We ran PBE on Sr2HfO4 in Pbam and found that its volume is 15.2 Å3/atom. When Ti2CN in P4/mmm, tetragonal is calculated with SevenNet-0 (machine-learned potential), the volume is 9.9 Å3/atom. We ran PBEsol on Nb6AlGa in Pm-3, cubic and found that its volume is 16.9 Å3/atom. When Ge5C3 in P-43m, cubic is calculated with LDA, the volume is 14.3 Å3/atom. When Ge2SnSiO8 in Pm, monoclinic is calculated with PBEsol, the volume is 9.7 Å3/atom. We ran LDA on lanthanum yttrium oxide in P3m1, trigonal and found that its volume is 14.3 Å3/atom. Experimentally, NiFe (P4/mmm) has a volume of 11.49 Å³/atom (diffraction). When NiFe in Pmma, orthorhombic is calculated with PBEsol, the volume is 10.9 Å3/atom. We ran PET-OMAD-S (machine-learned potential) on In5GaAl3Sb3As6 in P31m, trigonal and found that its volume is 27.8 Å3/atom. When luzonite AlGa3As4 is calculated with GFN1-xTB (tight binding), the volume is 23.4 Å3/atom. We ran Stillinger-Weber (force field) on CdZn4Se5 in R3m, rhombohedral and found that its volume is 23.7 Å3/atom. As measured, Se (P21/c) has a volume of 30.28 Å³/atom (diffraction). When Se in C2 is calculated with LDA (remark: doubtful: it relaxed to a cell whose proportions differ from the given one's by over 8%), the volume is 23.1 Å3/atom. When RbZnH3 in Pm-3m, cubic is calculated with PET-MAD-S 1.6 (machine-learned potential), the volume is 12.1 Å3/atom. Measurements on KMgF3 (Pm-3m) find a volume of 12.70 Å³/atom (diffraction). We ran PBE on parascandolaite (potassium magnesium trifluoride) and found that its volume is 13.3 Å3/atom. When CdHgS2 in P-4m2, tetragonal is calculated with PBE, the volume is 26.5 Å3/atom. Experimentally, TaVO5 (Pnma) has a volume of 16.19 Å³/atom (diffraction). We ran PBE+D3(BJ) on TaVO5 in P2_1/m, monoclinic and found that its volume is 12.2 Å3/atom. We ran SevenNet-l3i5 (machine-learned potential) on Sr2CaMgC4O12 in Pm, monoclinic and found that its volume is 12.2 Å3/atom. When Al2CO in P-6m2 is calculated with PBEsol, the volume is 10.5 Å3/atom. We ran PET-OMat-S (machine-learned potential) on Cd2SeTe in Pmn21 and found that its volume is 33.0 Å3/atom. When Sr2SeS in P4/mmm, tetragonal is calculated with PBE, the volume is 29.6 Å3/atom. In the lab, BaTiO3 (P4mm) shows a volume of 12.85 Å³/atom (diffraction). When tetragonal BaTiO3 in P4mm is calculated with WC, the volume is 12.7 Å3/atom. We ran PET-OMAD-S (machine-learned potential) on PbSiGe2 in P-4m2, tetragonal and found that its volume is 25.9 Å3/atom. When Zr2Ti2NbN5 in Immm, orthorhombic is calculated with PBEsol, the volume is 10.6 Å3/atom. When CsCl-type TiZn is calculated with SevenNet-l3i5 (machine-learned potential), the volume is 15.6 Å3/atom. We ran MACE-MPA-0+D3(BJ) (machine-learned potential) on Ag4Zn2Si2S7O in P1 and found that its volume is 19.4 Å3/atom.